| Crystal | Space group | expt. | Functional | Remark | Highest zone-center phonon [cm-1] |
|---|---|---|---|---|---|
| ZrGeO4 | I41/amd | ZrGeO4 (I41/a): highest zone-centre phonon = 802 cm⁻¹ (powder, Raman spectroscopy) | DFT (r2SCAN) | without LO-TO splitting | 908 |
| SnB₂S₄ | Cccm, orthorhombic | - | DFT (r2SCAN) | has imaginary modes; without LO-TO splitting | 780 |
| calcium magnesium selenide CaMgSe₂ | P4/mmm, tetragonal | - | DFT (r2SCAN) | without LO-TO splitting | 239 |
| Cu₂ZnSiSe₃S | Cm, monoclinic | - | DFT (r2SCAN) | without LO-TO splitting | 454 |
| magnesium zinc nickel oxide Mg₁₄ZnNiO₁₆ | P4/mmm, tetragonal | - | r2SCAN+U | without LO-TO splitting | 629 |
| ordered Ta₁.₈Nb₀.₂O₅ | I-4, tetragonal | - | DFT (r2SCAN) | without LO-TO splitting | 1021 |
| ZnMnScS4 | Imma | - | DFT (r2SCAN) | without LO-TO splitting | 377 |
| strontium bismuth vanadium oxide SrBiVO₅ | P-1, triclinic | - | DFT (r2SCAN) | without LO-TO splitting | 885 |
| barium yttrium aluminum sulfide Ba₂YAlS₅ | Cmc2₁, orthorhombic | - | r2SCAN+rVV10 | without LO-TO splitting | 503 |
| BiNiRhO6 | P42nm | - | r2SCAN+U | without LO-TO splitting | 695 |
| LaNiSn intermetallic | Pnma, orthorhombic | - | DFT (r2SCAN) | without LO-TO splitting | 185 |
| BiMg2O4 | Fd-3m | - | DFT (r2SCAN) | without LO-TO splitting | 625 |
| Ba₆Te₅S | C2/m, monoclinic | - | r2SCAN+rVV10 | without LO-TO splitting | 149 |
| potassium plutonium chloride K₂PuCl₆ | P-1, triclinic | - | r2SCAN+rVV10 | without LO-TO splitting | 303 |
| copper magnesium oxide Cu₂Mg₇O₉ | P-1, triclinic | - | DFT (r2SCAN) | without LO-TO splitting | 646 |
| lutetium gallium oxide LuGaO₃ | P6₃cm, hexagonal | - | DFT (r2SCAN) | without LO-TO splitting | 720 |
| BSF | P2₁/m, monoclinic | - | r2SCAN+rVV10 | without LO-TO splitting | 1266 |
| zinc chromium fluoride Zn₂CrF₆ | P2₁/c, monoclinic | - | r2SCAN+U | without LO-TO splitting | 513 |
| ZnCoSi₂O₆ | C2/c, monoclinic | - | r2SCAN+U | without LO-TO splitting | 1062 |
| rubidium praseodymium telluride RbPrTe₄ | P4/nbm, tetragonal | - | r2SCAN+rVV10 | without LO-TO splitting | 180 |
| As₂Se₃ | P2₁/m, monoclinic | - | r2SCAN+rVV10 | has imaginary modes; without LO-TO splitting | 264 |
| barium magnesium gallium arsenide Ba₂MgGa₂As₄ | C2/m, monoclinic | - | r2SCAN+rVV10 | without LO-TO splitting | 273 |
| cubic BaBiO3 | Fm-3m | BaBiO3 (monoclinic distorted perovskite, C2/m): highest zone-centre phonon = 570 cm⁻¹ (Raman scattering) | DFT (r2SCAN) | has imaginary modes; without LO-TO splitting | 530 |
| ErBi2O4Cl | P4/mmm | - | DFT (r2SCAN) | without LO-TO splitting | 559 |